- aluminum-doped Si–10% Ge alloy grown at 650 °C with a dopant concentration of 10^19.55 cm⁻³: VASP (PBEsol) log10 of the holes per cm³ 19.55, acceptor level 0.0286 eV, log10 of the solubility per cm³ 18.42, supersaturation 0.248 eV
- GdPd3P [P4/nmm]: DFT-r2SCAN (remark: the magnetic order is undecided) net moment 1.4 μB/atom
- Li4MgZnO4 [P-3m1]: DFT-r2SCAN theoretical band gap 4.4 eV
- NiScSn [Pnma, orthorhombic]: DFT-r2SCAN density 6.84 g/cm³, energy above competing phases -21 meV/atom, cohesive energy 4.63 eV/atom, states at Fermi level 0.44 per eV per atom
- GeIMgY [P3m1, trigonal]: DFT-r2SCAN volume 32 Å³/atom
- Bi2O6Sr [P-31m, trigonal]: DFT-HSE06 theoretical least direct gap 2.95 eV
- BiBrCdO2 [Amm2, orthorhombic]: HSE06+D3 theoretical band gap 3.0 eV; vs lab value: BiBrCdO2 (alloy, I4/mmm): band gap 2.76 eV (nanostructure, diffuse reflectance)
- CsHf2N3 [P63/mmc, hexagonal]: r2SCAN+rVV10 density 9.75 g/cm³, energy above competing phases -25 meV/atom, cohesive energy 6.32 eV/atom